Crystal & Method & V/N [Å3/atom] & experimental value \\
\hline
rutile hafnium dioxide & r²SCAN & 12.6 & HfO2 (P21/c): volume 11.53 Å³/atom (diffraction) \\